Simulation summary

GeSb2Te4, 2D slab by RPBE -> E_vac − E_CBM 3.92 eV
HfZr2CN2 (P3m1), -1% biaxial strain in the (11-20) plane by PET-OMAD-S (machine-learned potential) -> cell volume per atom 11.8 Å3/atom
Sc8YInN10 (P-1) by DFT (PBE) (remark: doubtful) -> effective mass of electrons 0.31 m0
GeSSe (P1) by DFT (PBEsol) -> hole eff. mass (directional harmonic avg.) 0.491 m0, energy relative to the I212121 ordering 0.303 meV/atom
IrCuAl6 (P-6m2), at 7.5 GPa by DFT (PBEsol) -> cell volume per atom 14.5 Å3/atom
GaAlN2 (P3m1), (0001)-plane biaxial strain: +2%, cell clamped out of plane by PET-OMat-S (machine-learned potential) -> ΔE vs. the undeformed cell 12.47 meV/atom, mean in-plane stress σ_∥ (positive = tensile) 8.521 GPa
Ag6PAs (P-6m2) by DFT-LDA -> near-Fermi-level density of states (DOS, window half-width ≈ 0.2 eV) 0.221 states/eV per atom
Ta2O5 (C2/m) by DFT (PBEsol) -> a-axis length 8.560 Å, b-axis lattice constant 6.725 Å, c-axis length 5.796 Å, ρ_calc 5.847 g cm⁻³, average nearest-neighbor distance ⟨d_NN⟩ 1.878 Å, lattice angle β of the conventional cell 131.2 °; vs experimental value: Ta2O5 (phase not stated): density = 8.2 g/cm³ (printed as specific gravity)
Mn2HgSi (Pmmm), same cell size and shape as Mn2HgGe by DFT (PBE) -> near-Fermi-level density of states (DOS, window half-width ≈ 0.2 eV) 0.813 states/eV per atom, mean carrier speed at the Fermi energy 2.774 10⁵ m/s, degree of spin polarisation around E_F -19.69 %, largest single-site spin moment (m_max) 2.770 μ_B
SrTiO3 (P6_3/mmc), biaxial ε_∥ = +1.2%, (0001) plane by PET-OMAD-S (machine-learned potential) -> cell volume per atom 12.4 Å3/atom; vs experimental value: unstrained SrTiO3 (Pm-3m): volume = 11.85 Å³/atom (diffraction)
AuCuO2 (R-3m) by r2SCAN meta-GGA -> near-Fermi-level density of states (DOS, window half-width ≈ 0.2 eV) 0.459 states/eV per atom, mean carrier speed at the Fermi energy 3.436 10⁵ m/s
GaBPSb (R3m) by DFT (PBE) -> elastic modulus C13 28.69 GPa, elastic modulus C33 196.0 GPa, elastic modulus C44 50.58 GPa, ν (Hill average) 0.200, Vickers hardness predicted by an empirical model 9.321 GPa, longitudinal sound velocity v_l (polycrystalline) 5.786 km s⁻¹
La4Se3S (Pm-3m) by r2SCAN meta-GGA -> formation energy from the elements -2.30 eV atom⁻¹
WVN2 (P4/mmm) by DFT (PBE) (remark: doubtful) -> lowest q = 0 optical phonon frequency ν_opt (minus sign if imaginary) -317.2 cm⁻¹
MgWO4 (Cmcm) by SevenNet-0 (machine-learned potential) (remark: without LO-TO splitting) -> highest-frequency Γ mode without LO–TO splitting 922 cm⁻¹; vs experimental value: MgWO4 (P2/c): highest zone-centre phonon = 917 cm⁻¹ (Raman spectroscopy)
Mg3CdO4 (Pm-3m), -1.5% biaxial strain in the (111) plane by AM05 -> effective mass of electrons 0.26 m0